First-principles data

| compound | symmetry | system | theory | remark | result | experiment |
|---|---|---|---|---|---|---|
| 9R-ZnS | R3m | - | r2SCAN | - | theoretical E_g^dir 2.752 eV | ZnS (zinc blende, F-43m): band gap = 3.7 eV |
| orthorhombic LaBiIn₂O₆ | Pmn2₁ | - | LDA | - | theoretical E_g^dir 2.725 eV | - |
| Mg8SeTe7 | Pmm2 | - | LAK | - | theoretical E_g^dir 3.059 eV | - |
| triclinic Cu₂Al₂SSe₃ | P1 | - | HSE06 | - | theoretical E_g^dir 2.469 eV | - |
| orthorhombic In₅As₃S₃ | Pmm2 | - | r2SCAN | - | theoretical E_g^dir 0.660 eV | - |
| rhombohedral CrS₂ | R3m | - | LDA | - | theoretical E_g^dir 1.054 eV | - |
| triclinic C₁₀H₆S₂ | P1̄ | 1 GPa | HSE06+D3 | - | theoretical E_g^dir 3.228 eV | - |
| monoclinic CsY₅S₈ | C2/m | in the CsIn₅S₈ lattice | r2SCAN | - | theoretical E_g^dir 2.432 eV | - |
| orthorhombic Y₃GaO₆ | Cmc2₁ | uniaxial ε_[100] = +2.4%, ε_⊥ = 0 | HSE06 | - | theoretical E_g^dir 5.397 eV; ΔE vs. the undeformed cell 6.301 meV per atom; uniaxial stress σ (positive in tension) 6.195 GPa | unstrained Y3GaO6 (Cmc21): band gap = 5.49 eV (powder, UV-visible absorption) |
| trigonal KNaPH | P3m1 | uniaxially strained by +1.5% along [112̄0] | HSEsol | - | theoretical E_g^dir 2.026 eV; hole effective mass m_h* harmonically averaged over directions 0.962 m_0 | - |
| trigonal Hg₃Zn₃Se₄Te₂ | P3m1 | +3% biaxial (0001) strain at constant perpendicular cell length | B3LYP | doubtful: the k-mesh, or the interpolation on it, may be too coarse | theoretical E_g^dir 0.389 eV | - |
| tetragonal CClSb | I4mm | - | DD-RSH-CAM | - | theoretical E_g^dir 4.876 eV | - |